DFT results

1. SiGe (space group P3m1), at a pressure of 1.5 GPa: LDA (remark: without LO-TO splitting) highest phonon wavenumber at q = 0 (without LO–TO splitting) 423 1/cm [expt.: Si0.5Ge0.5 (diamond-type random alloy, Fd-3m): highest zone-centre phonon 490 cm⁻¹ (film, 300 K, Raman scattering)]
2. CaMg3 (space group P63/mmc): PBEsol (remark: without LO-TO splitting) highest phonon wavenumber at q = 0 (without LO–TO splitting) 228 1/cm
3. InAl3PSb3 (space group R3m): r2SCAN (remark: without LO-TO splitting) highest phonon wavenumber at q = 0 (without LO–TO splitting) 358 1/cm
4. silver thallium selenide (AgTlSe) (space group Pnma), -1.6% (010) biaxial strain: r2SCAN (remark: without LO-TO splitting) highest phonon wavenumber at q = 0 (without LO–TO splitting) 158 1/cm
5. barium titanium manganese selenide (Ba2TiMnSe6) (space group P-3m1), +0.75% (0001) biaxial strain: SevenNet-l3i5 (machine-learned potential) (remark: not the ground state; without LO-TO splitting) highest phonon wavenumber at q = 0 (without LO–TO splitting) 262 1/cm
6. full-Heusler ZrRu2Sn, +0.5% (001) biaxial strain: PBEsol (remark: without LO-TO splitting) highest phonon wavenumber at q = 0 (without LO–TO splitting) 213 1/cm
7. cesium potassium magnesium antimonide (CsKMg2Sb2) (space group P4mm): PET-OMat-S+D3(BJ) (machine-learned potential) (remark: without LO-TO splitting) highest phonon wavenumber at q = 0 (without LO–TO splitting) 263 1/cm
8. HfMoNb2Ge2 (space group I4mm): PBEsol (remark: without LO-TO splitting) highest phonon wavenumber at q = 0 (without LO–TO splitting) 308 1/cm
9. AgI3 (space group R-3m): PET-MAD-S 1.6 (machine-learned potential) (remark: without LO-TO splitting) highest phonon wavenumber at q = 0 (without LO–TO splitting) 134 1/cm
10. Nb4C3N (space group P4/mmm): PET-MAD-S 1.6 (machine-learned potential) (remark: without LO-TO splitting) highest phonon wavenumber at q = 0 (without LO–TO splitting) 560 1/cm
11. Ru-Pb compound RuPb (space group Pm-3m), constrained to the RuSn lattice: HSE06 (remark: without LO-TO splitting) highest phonon wavenumber at q = 0 (without LO–TO splitting) 176 1/cm
12. Mo-Pt compound MoPt5 (space group P-62m): EAM (force field) (remark: without LO-TO splitting) highest phonon wavenumber at q = 0 (without LO–TO splitting) 170 1/cm
13. scandium gallium aluminum nitride (ScGa2AlN4) (space group P-42m): PBEsol (remark: without LO-TO splitting) highest phonon wavenumber at q = 0 (without LO–TO splitting) 692 1/cm
14. Sn2S3Se (space group P-1), -0.8% (100) biaxial strain: r2SCAN+D3(BJ) (remark: without LO-TO splitting) highest phonon wavenumber at q = 0 (without LO–TO splitting) 337 1/cm
15. Ti-Ta-Rh compound Ti2TaRh3 (space group P4/mmm): SevenNet-l3i5 (machine-learned potential) (remark: without LO-TO splitting) highest phonon wavenumber at q = 0 (without LO–TO splitting) 237 1/cm
16. SnGe5S2Te4 (space group Cm), +2% uniaxial deformation along [100], cell otherwise fixed: PET-MAD-S 1.6 (machine-learned potential) (remark: without LO-TO splitting) highest phonon wavenumber at q = 0 (without LO–TO splitting) 223 1/cm
17. KPF6 (space group Fm-3m): PBEsol (remark: without LO-TO splitting) highest phonon wavenumber at q = 0 (without LO–TO splitting) 805 1/cm
18. Ta4CSb2P (space group P-3m1): PBEsol (remark: without LO-TO splitting) highest phonon wavenumber at q = 0 (without LO–TO splitting) 594 1/cm
19. potassium barium tantalum oxide (K2BaTa2O7) (space group I4/mmm): r2SCAN (remark: without LO-TO splitting) highest phonon wavenumber at q = 0 (without LO–TO splitting) 819 1/cm
20. lanthanum rhodium arsenide (LaRhAs) (space group I41md): PBEsol (remark: without LO-TO splitting) highest phonon wavenumber at q = 0 (without LO–TO splitting) 255 1/cm
21. Sr-Ag-Bi compound SrAgBi (space group I41md): r2SCAN (remark: without LO-TO splitting) highest phonon wavenumber at q = 0 (without LO–TO splitting) 146 1/cm
22. RbSr2O6At (space group R-3): PET-MAD-S 1.6 (machine-learned potential) (remark: without LO-TO splitting) highest phonon wavenumber at q = 0 (without LO–TO splitting) 631 1/cm
23. zinc tin antimonide (ZnSnSb2) (space group I-42d): GAM (remark: without LO-TO splitting) highest phonon wavenumber at q = 0 (without LO–TO splitting) 167 1/cm
24. cesium scandium indium telluride (Cs2ScInTe4) (space group C2): PBEsol (remark: without LO-TO splitting) highest phonon wavenumber at q = 0 (without LO–TO splitting) 262 1/cm